DFT results

Na3As-type sodium antimonide was studied in r2SCAN meta-GGA, where its average volume per atom equals 29.0 Å³/atom. As measured, it has a volume of 29.48 Å³/atom (diffraction). Within DFT-LDA, InGa3As4 (space group P-4m2) is found to have an average volume per atom of 23.4 Å³/atom. the sodium silver oxide NaAgO (space group I4/mmm, tetragonal) was studied in DFT (PBEsol), where its average volume per atom equals 16.9 Å³/atom. Experimentally, it has a volume of 17.43 Å³/atom (diffraction). Within DFT (PBEsol), GaIn<sub>5</sub>Sb<sub>5</sub>As (space group Cm, monoclinic) is found to have an average volume per atom of 32.5 Å³/atom.